{"compound": "Ta5Ge3", "space_group": "I4/mcm", "system": "-0.75% biaxial strain in the (001) plane", "method": "DFT-PBEsol", "density of states within about 0.4 eV of the Fermi level [states/eV per atom]": 0.372, "energy relative to the unstrained cell [meV/atom]": 2.142, "mean in-plane stress, positive in tension [GPa]": -3.042}
{"compound": "AlFe3H", "space_group": "Pm-3m", "method": "DFT-PBEsol", "formation energy [eV/atom]": -0.2}
{"compound": "ordered CdS0.5Te0.5", "space_group": "P-4m2", "method": "DFT-PBEsol", "elastic constant C33 [GPa]": 61.36, "elastic constant C44 [GPa]": 20.30, "Poisson's ratio (Hill average)": 0.362, "longitudinal speed of sound in a polycrystal [km/s]": 3.593, "transverse speed of sound in a polycrystal [km/s]": 1.668, "elastic Debye temperature [K]": 182.2}
{"compound": "Sn12EuK10", "space_group": "I-43m", "method": "PBE+U", "net magnetic moment [μB/atom]": 0.3}
{"compound": "NbZr3Se8", "space_group": "Pmm2", "method": "GFN1-xTB (tight binding)", "remark": "doubtful: it relaxed to a cell whose proportions differ from the given one's by over 8%; without LO-TO splitting", "highest zone-center phonon frequency [cm-1]": 247}
{"compound": "TaCsS3", "space_group": "P6_3mc", "system": "+2% biaxial strain in the (0001) plane, other dimensions held", "method": "HSE06@PBE", "calculated band gap [eV]": 1.4}
{"compound": "ordered Si0.5Ge0.5", "space_group": "P3m1", "method": "Tersoff (force field)", "volume [Å³/atom]": 21}
{"compound": "ScInGaAlO6", "space_group": "R3", "system": "+3% biaxial strain in the (0001) plane, other dimensions held", "method": "MACE-MPA-0 (machine-learned potential)", "energy relative to the unstrained cell [meV/atom]": 26.84, "mean in-plane stress, positive in tension [GPa]": 12.27}
{"compound": "Ga2CS", "space_group": "R3m", "system": "-2% uniaxial strain along [0001]", "method": "HSE06@PBE", "calculated band gap [eV]": 1.8}
{"compound": "Ni5Cu3", "space_group": "I4/mmm", "method": "DFT (r2SCAN)", "density of states within about 0.2 eV of the Fermi level [states/eV per atom]": 0.928, "spin polarisation near the Fermi level [%]": -65.64, "largest spin moment on one atom [μB]": 0.589}
{"compound": "Al5CoMoTi", "space_group": "P4/mmm", "method": "SevenNet-l3i5 (machine-learned potential)", "elastic constant C44 [GPa]": 48.93, "Poisson's ratio (Hill average)": 0.418}
{"compound": "ZrSSe", "system": "sheet, +2% biaxial strain in its plane", "method": "DFT-PBEsol", "calculated smallest direct gap [eV]": 1.230}
{"compound": "Ni2AuIn2", "space_group": "P3m1", "method": "PET-OMat-S (machine-learned potential)", "formation energy [eV/atom]": -0.2}
{"compound": "ordered Mg0.25Zn0.75O", "space_group": "Pmm2", "system": "-1% biaxial strain in the (001) plane", "lab value": "Mg0.25Zn0.75O (alloy, wurtzite, P63mc): band gap 3.8 eV (film, 300 K, optical absorption)", "method": "DFT (LDA)", "calculated smallest direct gap [eV]": 1.166}
{"compound": "ordered AlP0.25As0.75", "space_group": "Pmm2", "method": "DFT-PBEsol", "remark": "without LO-TO splitting", "highest zone-center phonon frequency [cm-1]": 413}
{"compound": "Mo7Ta", "space_group": "C2/m", "system": "at 4 GPa", "method": "PET-OMAD-S (machine-learned potential)", "volume [Å³/atom]": 15}
{"compound": "ZrSe2", "space_group": "Fm-3m", "method": "DFT-PBE", "lowest optical phonon at the zone centre (negative if imaginary) [cm⁻¹]": 114.7}
{"compound": "Bi2SSeTe", "space_group": "R3m", "system": "+1% biaxial strain in the (0001) plane", "method": "PBE+D3(BJ)", "strain normal to the (0001) plane [%]": -1.167}
{"compound": "Al6PAs3Sb2", "space_group": "Pmm2", "method": "PET-MAD-S 1.6+D3(BJ) (machine-learned potential)", "remark": "without LO-TO splitting", "highest zone-center phonon frequency [cm-1]": 427}
{"compound": "TiH2Br2", "space_group": "Cmmm", "method": "PBE+D3(BJ)", "volume [Å³/atom]": 22}
{"compound": "MgGePAs", "space_group": "R3m", "method": "PET-OMAD-S (machine-learned potential)", "lowest optical phonon at the zone centre (negative if imaginary) [cm⁻¹]": 56.58}
{"compound": "Na2CoGeO4", "space_group": "Pmn21", "system": "+2% biaxial strain in the (100) plane", "method": "DFT-PBEsol", "net magnetic moment [μB/atom]": 0.4}
{"compound": "GeSi2O6", "space_group": "C222", "system": "-2% uniaxial strain along [001]", "method": "DFT-PBE", "remark": "doubtful", "shortest distance from Ge to its first shell of neighbours [Å]": 1.758, "longest distance from Ge to its first shell of neighbours [Å]": 1.758}
{"compound": "ordered In0.5Ga0.5P", "space_group": "Pmn2_1", "method": "DFT (r2SCAN)", "hole mass (harmonic mean over directions) [m_e]": 0.213}
{"compound": "ordered SnS0.5Te0.5", "space_group": "R-3m", "method": "PET-OMAD-S (machine-learned potential)", "elastic constant C44 [GPa]": 45.11, "Poisson's ratio (Hill average)": 0.297, "longitudinal speed of sound in a polycrystal [km/s]": 3.724, "transverse speed of sound in a polycrystal [km/s]": 1.999, "elastic Debye temperature [K]": 221.2}
{"compound": "GaInO3", "space_group": "R-3", "system": "-3% uniaxial strain along [11-20]", "method": "PET-OMat-S (machine-learned potential)", "energy relative to the unstrained cell [meV/atom]": 6.509, "uniaxial stress, positive in tension [GPa]": -5.792}
{"compound": "Si2CGe", "space_group": "Pmn2_1", "method": "PET-OMAD-S (machine-learned potential)", "volume [Å³/atom]": 15}
{"compound": "HgCdSeTe", "space_group": "P3m1", "system": "-1.5% uniaxial strain along [0001]", "method": "DFT-PBEsol", "energy relative to the unstrained cell [meV/atom]": 1.298, "uniaxial stress, positive in tension [GPa]": -0.837}
{"compound": "MoSSe", "system": "two-dimensional crystal, +4.8% biaxial strain in its plane", "method": "DFT (LDA)", "remark": "without LO-TO splitting", "highest zone-center phonon frequency [cm-1]": 422}
{"compound": "ScGe2GaTe5", "space_group": "P3m1", "system": "+2% biaxial strain in the (0001) plane, other dimensions held", "method": "DFT (LDA)", "density of states within about 0.2 eV of the Fermi level [states/eV per atom]": 0.441}
{"compound": "CdCaAsI", "space_group": "Pmm2", "method": "PET-MAD-S 1.6 (machine-learned potential)", "remark": "without LO-TO splitting", "highest zone-center phonon frequency [cm-1]": 247}
{"compound": "ordered MoS0.5Se1.5", "system": "two-dimensional crystal, +0.8% biaxial strain in its plane", "method": "DFT (r2SCAN)", "remark": "doubtful", "electron affinity [eV]": 4.4}